We ran PBE on Na2HCl [R-3m] (+0.5% biaxial strain in the (10-10) plane) (remark: without LO-TO splitting) and found that its maximum zone-center phonon frequency (no LO-TO splitting) is 647 cm^-1.

When wurtzite InAs [P63mc] is calculated with PET-OMat-S+D3(BJ) (machine-learned potential) (remark: without LO-TO splitting), the maximum zone-center phonon frequency (no LO-TO splitting) is 209 cm^-1. As measured, InAs (P63mc) has a highest zone-centre phonon of 217.2 cm⁻¹ (nanostructure, 78 K, Raman scattering).

We ran optB86b-vdW on antiperovskite Ca3SnO [Pm-3m] (+1.5% biaxial strain in the (001) plane) (remark: without LO-TO splitting) and found that its maximum zone-center phonon frequency (no LO-TO splitting) is 318 cm^-1.

We ran rigid-ion Morse (force field) on CaZnO2 [P-4m2, #115] ((001) in-plane biaxial strain of +0.75%) (remark: doubtful: it relaxed to a cell whose proportions differ from the given one's by over 8%; without LO-TO splitting) and found that its maximum zone-center phonon frequency (no LO-TO splitting) is 583 cm^-1.

We ran PBE on InGaN2 [P3m1, #156] (uniaxial [1-100] strain of -4.5%) (remark: without LO-TO splitting) and found that its maximum zone-center phonon frequency (no LO-TO splitting) is 632 cm^-1.

When NiCu2Al [F-43m, #216] is calculated with WC (remark: without LO-TO splitting), the maximum zone-center phonon frequency (no LO-TO splitting) is 330 cm^-1.

When BiSbS3 [R3m] is calculated with PET-OMAD-S+D3(BJ) (machine-learned potential) (remark: without LO-TO splitting), the maximum zone-center phonon frequency (no LO-TO splitting) is 282 cm^-1.

When ThAl [Cmcm, #63] is calculated with PBEsol (remark: without LO-TO splitting), the maximum zone-center phonon frequency (no LO-TO splitting) is 350 cm^-1.